M'-YTaO₄, (010) facet, 10.8 Å thin film | PBE | calculated E_g: 4.17 eV [measured: YTaO4 (P2/c): optical gap = 5.1 eV (at an unstated temperature, from absorption and luminescence, on a powder)]
Sn, (111)-oriented film, approx. thickness 8 Å, Ag instead of the outermost Sn | r2SCAN | calculated E_g: 0.00 eV
MgCdZnO₃ (Cm), (010) facet, 10.0 Å thin film | PBE | calculated E_g: 1.31 eV
ordered La₂Hf₀.₅Ti₁.₅O₇ (R-3m) | HSEsol | calculated E_g: 4.53 eV